{"formula": "HfRuIrAl", "sg": "F-43m, cubic", "case": "+1% uniaxial strain along [111]", "xc": "GW (G₀W₀@HSE06)", "calculated band gap [eV]": 0.72}
{"formula": "ScNbO4", "sg": "I41/a, tetragonal", "xc": "r²SCANh", "calculated band gap [eV]": 4.79, "expt.": "ScNbO4 (monoclinic wolframite-type, P2/c): band gap = 4.8 eV (powder, UV-vis diffuse reflectance)"}
{"formula": "BeCd3STe3", "sg": "P3m1, trigonal", "xc": "PBE0+SOC", "calculated band gap [eV]": 1.60}
{"formula": "V3NbRu2", "sg": "P4/mmm, tetragonal", "xc": "DFT-HSE06", "calculated band gap [eV]": 0.00}
{"formula": "Ni2Ge", "sg": "P63/mmc, hexagonal", "case": "+1% biaxial strain in the (11-20) plane, other dimensions held", "xc": "DFT-HSE06", "calculated band gap [eV]": 0.00}
{"formula": "alpha-GeTe", "xc": "DFT-HSE06", "calculated band gap [eV]": 0.77, "expt.": "optical gap = 0.5 eV"}
{"formula": "LaRuRhAs2", "sg": "I-4m2, tetragonal", "xc": "DFT-HSE06", "calculated band gap [eV]": 0.00}
{"formula": "V7Pt", "sg": "Im-3m, cubic", "xc": "DFT (LDA)", "calculated band gap [eV]": 0.00}
{"formula": "mitrofanovite Pt3Te4", "sg": "R-3m, rhombohedral", "xc": "DFT-HSE06", "calculated band gap [eV]": 0.00, "expt.": "band gap = 0 eV (trigonal layered mitrofanovite, metallic, no gap)"}
{"formula": "CsRb2KS2", "sg": "P-4m2, tetragonal", "xc": "DFT-PBEsol", "calculated band gap [eV]": 1.99}
{"formula": "Ru2AlSi2", "sg": "P-3m1", "case": "on the lattice of Co2AlSi2", "xc": "DFT-HSE06", "calculated band gap [eV]": 0.00}
{"formula": "MgCN2", "sg": "C2/m", "xc": "TPSS", "calculated band gap [eV]": 3.91}
{"formula": "Ca3AgIn2", "sg": "P4/mmm", "xc": "HISS", "calculated band gap [eV]": 0.00}
{"formula": "Hf2N2S", "sg": "Immm, orthorhombic", "xc": "MVS", "calculated band gap [eV]": 2.81}
{"formula": "V2AuCu", "sg": "P4mm, tetragonal", "xc": "DFT-HSE06", "calculated band gap [eV]": 0.00}
{"formula": "Pt2AuCu", "sg": "P4/mmm, tetragonal", "xc": "DFT-HSE06", "calculated band gap [eV]": 0.00}
{"formula": "B3AlP3Sb", "sg": "Cm", "xc": "DD-r²SCANH", "calculated band gap [eV]": 0.98}
{"formula": "In2AlN2P", "sg": "P3m1, trigonal", "xc": "r²SCAN+SOC", "calculated band gap [eV]": 0.00}
{"formula": "ordered InAs0.75Sb0.25", "sg": "R3m, rhombohedral", "xc": "MS-B86bl", "calculated band gap [eV]": 0.00}
{"formula": "AuVO3", "sg": "Cm, monoclinic", "xc": "DFT-HSE06", "calculated band gap [eV]": 2.17}
{"formula": "hexagonal VB2", "case": "-1.5% uniaxial strain along [0001]", "xc": "DFT-HSE06", "calculated band gap [eV]": 0.00, "expt.": "unstrained VB2 (P6/mmm): band gap = 0 eV (a metal, no gap)"}
{"formula": "Cu2InGaS4", "sg": "I-42m, tetragonal", "xc": "mTASK", "calculated band gap [eV]": 1.20}
{"formula": "HfSnS4", "sg": "C2/m, monoclinic", "xc": "BEEF-vdW", "calculated band gap [eV]": 0.36}
{"formula": "FeB-type HfSi", "sg": "Pnma", "xc": "HISS", "calculated band gap [eV]": 0.00}